Computed values

formula, space group, system, theory, remark, result, expt.
cubic Sr-Pd compound Sr2Pd, Pa-3, -, r²SCAN, -, calculated band gap E_g 0.00 eV, -
hexagonal Ba-Sn compound BaSn3, P63/mmc, -, r²SCAN, -, calculated band gap E_g 0.00 eV, "band gap = 0 eV (metallic, no gap)"
β-Li3O4Ta, -, -, r²SCAN, -, D_calc 5.93 g/cm³; energy relative to competing phases -26 meV per atom; cohesion energy 5.72 eV per atom, -
cubic AlO6SbSr2, Fm-3m, -, DD-r²SCANH with spin-orbit coupling, -, DD-r²SCANH E_g(min. direct) − E_g(fundamental) 0.00 eV, -
tetragonal CaRh2Si2 (calcium rhodium silicide), I4/mmm, -, PBEsol, -, 300 K nanowire resistivity for a square cross section 8 nm on a side 21.9 uOhm cm, -
hexagonal PrYCl6 (praseodymium yttrium chloride), P-6, -, r²SCAN, -, E_form -2.64 eV per atom, -
tetragonal Cs2PdCl4 (cesium palladium chloride), P4/mmm, -, r²SCAN+rVV10, -, calculated Kane energy at the minimum direct band gap 0.00 eV, -
sphalerite-type CdTe, -, -, "at 0 K, r²SCAN", -, largest clamped electro-optic coefficient 6.96 pm/V; max. n³r^S 143.5 pm/V; clamped (n³r/ε)_max with ε along the field 13.42 pm/V, -
triclinic Pb2HgBr6 (lead mercury bromide), P-1, -, optB86b-vdW, -, atomic volume 32.8 Å³ per atom, -
cubic MnSn3Te4 (manganese tin telluride), Pm-3m, -, r²SCAN+rVV10, -, magnetic moment per atom 0.00 Bohr magnetons per atom, -
monoclinic SnWO4 (tin tungsten oxide), C2/c, -, "a calculation of effective masses (r²SCAN on HSE06's structure, without spin-orbit coupling)", -, "average hole effective mass 1.22 mₑ; electron effective mass for density of states calculations 3.988 mₑ; lightest principal electron mass 0.786 mₑ; m*_e along the heaviest axis 7.443 mₑ; energy separation to the next conduction band at the CBM 0.67 eV; m*_DOS,h 2.354 mₑ", -
rhombohedral BiCs3O6Te, R3m, -, HSE06, -, atomic volume 21.4 Å³ per atom, -
AcBiTe, I4/mmm, "wavelength: 555, thickness: 200", "PBEsol, for the best-conducting or the mean polarisation", above a zero of ε1 at 1.86 eV that is too damped to count, energy of the lowest-lying plasmon mode for the most conducting or the mean polarization 12.50 eV, -
rhombohedral Ba-Cu-Ga compound BaCu2Ga, R-3m, -, PBEsol, -, electron-phonon resistivity at room temperature along the direction of highest conductivity 17.06 uOhm cm; ratio of the resistivity along the least conductive direction to that along the most conductive 6.09; phonon contribution to the electrical resistivity at 77 K (Ziman formula) 5.11 uOhm cm; phonon-limited temperature coefficient of resistivity α (300 K) 0.34 % per K; Drude relaxation time at room temperature 8.0 fs; unscreened plasma energy ħω_p calculated with the PBEsol functional 5.10 eV, -
Li3Au3Sn2, P-4m2, -, PBEsol, -, E_form -0.45 eV per atom, -
monoclinic Li2Ni2TiO5 (lithium nickel titanium oxide), C2/m, -, r²SCAN, -, D_calc 4.93 g/cm³; energy relative to competing phases 23 meV per atom; cohesion energy 5.30 eV per atom, -
Dion–Jacobson Ca2O10RbTa3, -, -, DD-r²SCANH with spin-orbit coupling, -, calculated band gap E_g 4.83 eV, -
cubic GaF3 (gallium fluoride), Pm-3m, -, r²SCAN, -, E_form -2.87 eV per atom, GaF3 (R-3c): formation enthalpy = -1163 kJ/mol (298 K)
1T-Se2Sn, -, -, HSE06, -, calculated band gap E_g 1.30 eV, "band gap = 1.2 eV (300 K, optical absorption)"
rhombohedral Ac2BiPo, R-3m, -, r²SCAN, -, E_form -1.41 eV per atom, -
tetragonal Nb2RuB2 (niobium ruthenium boride), P4/mbm, -, r²SCAN, -, magnetic moment per atom 0.00 Bohr magnetons per atom, -
LaAsTe, Pnma, -, r²SCAN+rVV10, -, calculated band gap E_g 0.22 eV, -
monoclinic Nd2Ti2O7 (neodymium titanium oxide), P21, -, "r²SCAN, of the electrons alone, at long wavelengths", -, refractive index (RI) 2.254; optical birefringence 0.102, -
anatase-type ZrO2, I41/amd, -, r²SCAN, -, energy released on reaction with ice 0.00 eV per molecule, -